Calculated properties

Crystal	Space group	System	Theory	Result	lab value
Zr3CoNi2Al3	P-62m	-	HSE06 hybrid DFT	formation energy per atom -0.58 eV atom⁻¹	-
scheelite zirconium germanate	-	(001) plane strained biaxially by -1.5%	HSE06 hybrid DFT	mean atomic volume 10.2 Å³ per atom	unstrained ZrGeO4 (I41/a): volume = 10.41 Å³/atom (diffraction)
W4Si7Ge	Imm2, No. 44	-	HSE06 hybrid DFT	mean atomic volume 13.6 Å³ per atom	-
ZnScInSSe3	P1, No. 1	-	r2SCAN meta-GGA	mean atomic volume 27.0 Å³ per atom	-
Cu3AlS4	I-42m, No. 121	-	PET-MAD-S 1.6 (machine-learned potential)	lowest ω_opt(Γ) (< 0 if imaginary) 94.49 1/cm	-
TiVC	Cmmm, No. 65	-	HSE06 hybrid DFT	density of electronic states g(E) within roughly 0.2 eV on either side of the Fermi level 0.391 states/eV per atom	-
Cd3Zn2Se3STe	Cm, No. 8	uniaxial strain ∥ [010]: +2%, transverse dimensions constant	DFT (PBEsol)	lowest ω_opt(Γ) (< 0 if imaginary) 33.41 1/cm	-
Cs2AuCl	R3m	-	HSE06 hybrid DFT	computed Eg (direct) 3.604 eV	-